| Formula | Symmetry | Method | V/N [Å3/atom] | experiment |
|---|---|---|---|---|
| CuICl2 | P-1 | r2SCAN+rVV10 | 27.2 | - |
| C2H9N4O4PS | P-1 | r2SCAN+rVV10 | 9.9 | volume = 10.34 Å³/atom (295 K, diffraction) |
| CuMg2IrO6 | P21/c | r2SCAN+U | 10.4 | - |
| NbRh<sub>2</sub>Al<sub>3</sub> | P4/mmm | r2SCAN | 14.3 | - |
| Ra2YbTaO6 | Fm-3m | r2SCAN | 15.3 | - |
| MgFeO(PO<sub>4</sub>) | Cc | r2SCAN+U | 11.0 | - |
| Sr3Ga2HfO8 | P-3m1 | r2SCAN | 14.3 | - |
| Ba<sub>2</sub>PdZn<sub>3</sub> | Fmmm | r2SCAN | 27.4 | - |
| Hf<sub>3</sub>MoAl<sub>8</sub> | R3m | r2SCAN | 16.5 | - |
| CuHgUI<sub>6</sub> | C2 | r2SCAN+rVV10 | 37.5 | - |
| NiPt2 | P-3m1 | r2SCAN | 14.1 | - |
| RhPt<sub>6</sub>Cu<sub>2</sub> | P4<sub>2</sub>/mnm | r2SCAN | 14.4 | - |